We ran GGA-PBEsol on orthorhombic Hf₂FeNaO₆ [Amm2] (remark: not the ground state) and found that its heat of formation is -2.51 eV per atom.

We ran PET-OMat-S (machine-learned potential) on cubic CoRh [Pm3̄m] and found that its heat of formation is 0.17 eV per atom.

When tetragonal SnPbSr₂O₆ [I4/m] is calculated with GGA-PBE, the heat of formation is -1.95 eV per atom.

When cubic SnCu₂O₄ [Fd3̄m] is calculated with DFT-LDA (remark: doubtful: it includes the strain energy of another functional's geometry), the heat of formation is -0.99 eV per atom.

We ran GGA-PBE on rhombohedral NiO [R3̄m] (remark: doubtful) and found that its heat of formation is -0.67 eV per atom. In the lab, it shows a formation enthalpy of -239.7 kJ/mol (powder, 298 K, experimental value from Kubaschewski's thermochemical tables).

When trigonal ordered Sn₁.₅Ge₀.₅C [P3m1] is calculated with GGA-PBEsol, the heat of formation is 0.66 eV per atom.

We ran PET-MAD-S 1.6 (machine-learned potential) on hexagonal PdLi₂ [P6/mmm] and found that its heat of formation is -0.35 eV per atom.

We ran GGA-PBE on monoclinic ordered Cd₀.₂₅Zn₀.₇₅O [Pm] and found that its heat of formation is -1.29 eV per atom.

We ran GGA-PBE on rhombohedral ordered Ta₁.₅Nb₁.₅Si [R32] and found that its heat of formation is -0.31 eV per atom.

When monoclinic AlTi₃N₄ [C2/m] is calculated with WC (remark: doubtful: it includes the strain energy of another functional's geometry), the heat of formation is -1.98 eV per atom.

We ran SCAN on orthorhombic Sn₂CoPd [Pnnm] (remark: doubtful: it includes the strain energy of another functional's geometry) and found that its heat of formation is -0.19 eV per atom.

When tetragonal Cu₃Fe₅ [I4/mmm] is calculated with MACE-MPA-0 (machine-learned potential), the heat of formation is 0.14 eV per atom.

We ran GGA-PBEsol on Ag2Cu3Cl4Br [R3m] and found that its heat of formation is -0.38 eV per atom.

We ran GGA-PBE on trigonal ordered Sn₀.₂₅Si₀.₂₅Ge₀.₅ [P3m1] (33% unlike-species pairs, P3m1 ordering) and found that its heat of formation is 0.09 eV per atom.

We ran GGA-PBEsol on rhombohedral Sn₂GaCuO₆ [R3] and found that its heat of formation is -1.48 eV per atom.

When GaCdInO4 [R3m] is calculated with r²SCAN, the heat of formation is -1.72 eV per atom.

We ran GGA-PBEsol on hexagonal Sc₂Eu₂CAs₂ [P6̄m2] and found that its heat of formation is -0.59 eV per atom.

When cubic Al₄ZnMgO₈ [F4̄3m] is calculated with GGA-PBE, the heat of formation is -2.76 eV per atom.

We ran MACE-MPA-0 (machine-learned potential) on NiCu2 [Fm-3m] and found that its heat of formation is 0.46 eV per atom.

When rhombohedral HfAl₂MgO₆ [R32] is calculated with DFT-LDA, the heat of formation is -3.42 eV per atom.

When trigonal Nb₃Hf₃C₄ [P3m1] is calculated with r²SCAN, the heat of formation is -0.69 eV per atom.

We ran GGA-PBEsol on orthorhombic GaCuS₂ [Pmn2₁] and found that its heat of formation is -0.26 eV per atom.

We ran WC on hexagonal Mg₄PCl₅ [P6̄2m] and found that its heat of formation is -1.50 eV per atom.

We ran GGA-PBEsol on Si3Ge5 [P-43m] and found that its heat of formation is 0.02 eV per atom.

When orthorhombic Al₂NP [Amm2] is calculated with PBE+D3(BJ), the heat of formation is -0.47 eV per atom.

We ran rev-vdW-DF2 on rhombohedral InNaF₄ [R3̄m] and found that its heat of formation is -2.63 eV per atom.

When AgLiTaNbO6 [R3] is calculated with SevenNet-l3i5+D3(BJ) (machine-learned potential), the heat of formation is -2.21 eV per atom.

When monoclinic Ta₂LuYO₈ [C2] is calculated with GGA-PBEsol, the heat of formation is -3.34 eV per atom.

When InBAsP [R3m] is calculated with PET-MAD-S 1.6 (machine-learned potential), the heat of formation is 0.19 eV per atom.

When tetragonal SnGeSeTe [P4mm] is calculated with GGA-PBEsol, the heat of formation is -0.25 eV per atom.

When tetragonal PdPtSi [I4̄m2] is calculated with PET-OMat-S (machine-learned potential) (remark: doubtful), the heat of formation is -0.69 eV per atom.

We ran GGA-PBEsol on NaAg2PS4 [I-42m] and found that its heat of formation is -0.44 eV per atom.